Computed values

With r2SCAN+rVV10, we obtain for MoSi$_{2}$O$_{7}$ in P4bm a calculated least direct gap of 2.88 eV.
With r2SCAN+U, we obtain for CoRuO$_{2}$(BO$_{3}$) in P2$_{1}$/c a largest atomic moment of 2.62 μB and a magnetisation of 0.15 T.
Calculations on Na$_{4}$WSe$_{4}$S in P2$_{1}$2$_{1}$2$_{1}$ with r²SCAN yield a calculated band gap of 1.34 eV.
With PET-MAD, harmonic, on a structure that the potential relaxed and DFT didn't, we obtain for WMo$_{2}$N$_{3}$ in P6$_{3}$/mcm a lowest optical phonon at Γ (negative if imaginary) by a learned potential of 98 cm⁻¹, a highest phonon at Γ without the LO shift by a learned potential of 604 cm⁻¹, a lowest phonon among the waves that double the cell (negative if imaginary) by a learned potential of -108 cm⁻¹, a most imaginary phonon (negative, or 0 if there is none) by a learned potential of -108 cm⁻¹ and a top of the phonon spectrum by a learned potential of 608 cm⁻¹.
Calculations on LaBiRuO$_{5}$ in P2$_{1}$/c with r2SCAN+rVV10 (remark: the magnetic order is undecided) yield a magnetic moment of 0.25 μB/atom.
Calculations on Tl$_{2}$SnS$_{2}$ in Fddd with PBEsol yield a formation energy of -0.35 eV/atom.
With r²SCAN, we obtain for TaCoB$_{2}$ in Cmcm a volume of 9.3 Å³/atom.
Calculations on the (100) surface of Mn2TiSn in Fm-3m with r²SCAN yield a surface energy of 1.44 J/m2.
Calculations on alpha-TeO2 in P41212 with r2SCAN+rVV10 yield a formation energy of -1.12 eV/atom. In experiments on it, the formation enthalpy is -77.1 kcal/mol (298 K).
Calculations on SrAl$_{3}$Ge$_{2}$ in R$\bar{3}$m with r²SCAN yield a density of 3.94 g/cm³, a cohesive energy of 3.68 eV/atom and a states at Fermi level of 0.18 per eV per atom.
With HSE06, we obtain for AgSbS$_{2}$ in R$\bar{3}$m a calculated band gap of 0.62 eV. When AgSbS2 (phase not stated) is measured, the band gap is 1.73 eV.
With r2SCAN+U, we obtain for Mo$_{2}$O$_{3}$ in R$\bar{3}$c a formation energy of -1.86 eV/atom.
With r²SCAN, we obtain for SrGe2 in R-3m a magnetic moment of 0.00 μB/atom.
With r²SCAN, we obtain for MgSc$_{2}$S$_{4}$ in P2/m a formation energy of -2.02 eV/atom.
Calculations on Cu2NiIn in C2/m with r²SCAN yield a formation energy of -0.10 eV/atom.
Calculations on the (201) surface of Sc2Ir5SnB2 in P4/mbm with r²SCAN yield a work function of 4.35 eV.
Calculations on MgFeInO$_{4}$ in P2/m with r2SCAN+U yield a magnetic moment of 0.00 μB/atom.
Calculations on TaReB$_{4}$ in P$\bar{6}$m2 with r²SCAN yield a bulk modulus of 304 GPa.
With r²SCAN, we obtain for La$_{2}$O$_{3}$(01$\bar{1}$2) in R$\bar{3}$c a surface energy of 0.78 J/m2.
Calculations on Ba$_{2}$SiSb$_{6}$ in C2/m with r²SCAN yield a formation energy of -0.57 eV/atom.
Calculations on Ca$_{3}$SiSe$_{5}$ in Pbcm with r²SCAN yield a formation energy of -1.68 eV/atom.
With r2SCAN+rVV10, we obtain for FeAl in P4/mmm a formation energy of -0.19 eV/atom. As measured, FeAl (Pm-3m) has a formation enthalpy of -50 kJ/mol (thermochemical measurement).
With r²SCAN, we obtain for Zr$_{2}$TiMo$_{4}$CrN$_{3}$ in P4/mmm a formation energy of -0.97 eV/atom.
With r2SCAN+rVV10, we obtain for AlBiPtSe4 in I4/mcm, No. 140 a calculated least direct gap of 0.75 eV.
Calculations on Ga$_{2}$TaO$_{5}$ in I4/m with r²SCAN yield a calculated band gap of 1.23 eV.
Calculations on NiS$_{2}$ in Pnnm (double counting: fixed, kelvin: 600) with PBEsol+DMFT at 600 K with a fixed double counting, paramagnetic yield a paramagnet's largest lasting local moment along one axis by DMFT of 0.50 μB and a largest instantaneous local moment along one axis by DMFT of 1.13 μB.
With r2SCAN+rVV10, we obtain for Mn$_{3}$Te$_{2}$Cl$_{4}$ in Pnnm a magnetic moment of 0.00 μB/atom.
Calculations on Lu8Zr2V2Mo3Fe15 in R-3m with r²SCAN yield an energy above competing phases of 57 meV/atom and a states at Fermi level of 0.50 per eV per atom.
Calculations on chalcopyrite ZnSiAs$_{2}$ in I$\bar{4}$2d with r²SCAN yield a volume of 21.5 Å³/atom.
Calculations on Th2Mn3Si in R-3m with r²SCAN yield a volume of 19.7 Å³/atom.
Calculations on Ni2Pd3 in P4/mmm with r²SCAN yield a largest atomic moment of 1.10 μB, a magnetisation of 0.44 T, a size of the spin polarisation at Fermi level of 68 % and a lead of parallel spins over the best other order of 9 meV per magnetic atom.
With r²SCAN, we obtain for Nb$_{2}$Cr$_{4}$C$_{3}$ in P2$_{1}$/m a formation energy of -0.22 eV/atom.